- beta-Ge3N4 (P63/m), (0001) surface, 6.1 Å film: LDA surface energy per unit area 2.32 J/m2
- zinc-blende GaBi (F-43m), (110) surface, 4.6 Å film: PBE+D3(BJ) EA 3.80 eV
- ZrS2 (P21/c), (010) surface, 9.5 Å film: PBEsol E_vac − E_VBM 4.14 eV [observed: ZrS2 (P-3m1): ionisation energy 6.9 eV (single crystal, (001) face, photoemission threshold)]
- (100) GaTiSb surface (Fdd2), 5.3 Å thick film: LDA work function φ 4.53 eV
- W2Se3Te (P-1), neutral Te vacancy (V_Te), 24-atom supercell, referenced to the pure elements: rev-vdW-DF2 ΔE_f 2.41 eV
- (100) MoTi surface (Cmmm), 9.5 Å thick film: PET-OMat-S (machine-learned potential) surface energy per unit area 2.29 J/m2
- Cu2Mn2AsSb (P4mm), neutral Cu vacancy, 24-atom cell: PBEsol (remark: not the ground state) average outward relaxation of the first-neighbor shell around the defect -0.041 Å, largest displacement of a host atom 0.452 Å
- (11-20) Au2Ba surface (P6/mmm), 7.2 Å thick film: PBEsol calculated electronic band gap 0.00 eV
- Mg2CaCl6 (C2/m), sheet, 1 layer: GLLB-SC calculated direct gap E_g,dir 9.492 eV
- Ga4Te2SeS (Pm), freestanding sheet, 1-layer: PBE+D3(BJ) (remark: doubtful) E_vac − E_VBM 5.51 eV
- Al3P2As (Pmn21), (100) surface, 9.9 Å film: PBE surface energy per unit area 0.82 J/m2
- InAg2AuO2 (P21/m): PBE (remark: doubtful: the cell and its end members may not have kept one structure) enthalpy of mixing ΔH_mix from the Pmma end members InAu3O2 and InAg3O2 -25.17 meV atom⁻¹